Within DFT (PBEsol), AlGaAg2S4 (No. 39) is found to have a B_0 of 69 GPa.
Experimentally, RuB2 (Pmmn) has a bulk modulus of 281 GPa (X-ray diffraction under pressure). Within DFT (PBE), RuB2 (Fddd) is found to have a B_0 of 298 GPa.
In experiments on Ni (Fm-3m), the bulk modulus is 190 GPa (polycrystal, 300 K). Ni (No. 139) was studied in PET-OMat-S (machine-learned potential), where its B_0 equals 207 GPa.
LaLuGa2O6 (P4/mmm) was studied in SevenNet-0 (machine-learned potential), where its B_0 equals 184 GPa.